According to PET-OMAD-S (machine-learned potential), tetragonal SrPtSi2Ge [I4mm] has an elastic constant C44 of 45.46 GPa, a highest phonon frequency at q = 0 for the cell used in the calculation of 339.6 cm⁻¹, a Poisson's ratio νH in the Hill approximation of 0.304, a polycrystalline longitudinal elastic wave velocity vl of 4.523 km/s, an aggregate shear-wave velocity VS of 2.400 km/s and a θD from the mean sound velocity of 300.1 K.
At the SevenNet-l3i5 (machine-learned potential) level, monoclinic U2SOTe2 [P21/m] ((2+2) SL) shows a bulk modulus K of 58 GPa.
At the DFT-r2SCAN level, orthorhombic VWB2 [Imm2] shows a ΔHf of 0.08 eV atom⁻¹.
At the PET-MAD-S 1.6 (machine-learned potential) level, monoclinic TaNbGaC [Pm] ((1+1) SL) shows a Voigt–Reuss–Hill shear modulus of 100.2 GPa, a VRH-averaged elastic modulus E of 252.5 GPa, a Poisson's ratio νH in the Hill approximation of 0.260, a polycrystalline longitudinal elastic wave velocity vl of 5.464 km/s, an aggregate shear-wave velocity VS of 3.112 km/s and a θD from the mean sound velocity of 424.6 K.
At the DFT-PBEsol level, CuNiZn2Ge [P2/c] (2 + 2 superlattice) shows a θD from the mean sound velocity of 384.1 K.
According to SCAN, trigonal ScInAl2Sb4 [P3m1] ((1+1) SL) (remark: doubtful: it includes the strain energy of another functional's geometry) has a ΔHf of -0.17 eV atom⁻¹.
At the MACE-MPA-0 (machine-learned potential) level, Hf2Sc2IrNi2Zn [R3m] (4 + 4 superlattice) shows a Voigt–Reuss–Hill shear modulus of 43.79 GPa, a VRH-averaged elastic modulus E of 116.9 GPa, a Poisson's ratio νH in the Hill approximation of 0.335, a polycrystalline longitudinal elastic wave velocity vl of 4.208 km/s, an aggregate shear-wave velocity VS of 2.098 km/s and a θD from the mean sound velocity of 271.8 K.
At the PET-OMat-S (machine-learned potential) level, orthorhombic MnNiSi shows a ΔHf of -0.50 eV atom⁻¹.
According to DFT-PBEsol, cubic Ta3Rh [Pm-3n] has a ΔHf of -0.33 eV atom⁻¹.
According to PBEsol+D3(BJ), hexagonal Ba2CuAgSb2 [P-6m2] ((1+1) SL) has an average volume per atom of 28.1 A^3/atom.
According to SevenNet-l3i5 (machine-learned potential), cubic LiIrNiGa [F-43m] has a ΔHf of -0.38 eV atom⁻¹.
At the DFT-r2SCAN level, tetragonal Ca2Co2SnSi [P4mm] ((1+1) SL) shows a theoretical energy gap of 0.00 eV.
At the DFT-PBEsol level, tetragonal NbAs [I41md] shows an elastic constant C44 of 94.06 GPa, a Poisson's ratio νH in the Hill approximation of 0.269, a polycrystalline longitudinal elastic wave velocity vl of 6.137 km/s, an aggregate shear-wave velocity VS of 3.451 km/s and a θD from the mean sound velocity of 443.4 K. As measured, NbAs (I41md) has a Debye temperature of 450 K (Weyl semimetal phase, single crystal, calorimetric, thermal relaxation calorimetry).
According to DFT-HSE06, rhombohedral ZnHgAs2P2 [R3m] ((1+1) SL) (remark: doubtful: it includes the strain energy of another functional's geometry) has a ΔHf of 0.21 eV atom⁻¹.
At the DFT-r2SCAN level, orthorhombic Nb2SeS [Pmm2] ((4+4) SL) shows an average nearest-neighbor distance around Se (CN = 6) of 2.620 Å.
At the optB86b-vdW level, orthorhombic PdAu4 [Immm] (remark: doubtful: it includes the strain energy of another functional's geometry) shows a ΔHf of -0.06 eV atom⁻¹.
At the PET-MAD-S 1.6 (machine-learned potential) level, tetragonal Pb2SeS [P4/mmm] ((3+3) SL) shows an average volume per atom of 28.2 A^3/atom.
According to LAK, Zr2HfTiSi4 [P21] (2 + 2 superlattice) has a density of states within about 0.4 eV of the Fermi energy of 0.298 states/eV per atom.
According to DFT-HSE06, rhombohedral BaPbBr [R-3m] (remark: doubtful: it includes the strain energy of another functional's geometry) has a ΔHf of -1.47 eV atom⁻¹.
According to BLYP, hexagonal Ba2PtCuSb2 [P-6m2] (remark: doubtful: it includes the strain energy of another functional's geometry) has a ΔHf of -0.89 eV atom⁻¹.
At the PBEsol+DMFT level, trigonal NbVTe4 [P-3m1] ((2+2) SL) shows a largest paramagnetic-state d-shell local moment at long times of 1.090 μ_B, a largest instantaneous d-shell moment m_inst of 2.178 μ_B and a quasiparticle mass enhancement factor m*/mb of 1.691.
According to DFT-PBEsol, tetragonal MgZnPb2Bi4 [P4/mmm] ((1+1) SL) has a density of states within about 0.4 eV of the Fermi energy of 0.506 states/eV per atom.
At the DFT-r2SCAN level, trigonal MoWO6 [P3] ((1+1) SL) shows a conduction-band effective mass of 1.14 m₀.
According to DFT-r2SCAN, tetragonal Zr2WGe2 [P4/mbm] has an average volume per atom of 17.8 A^3/atom.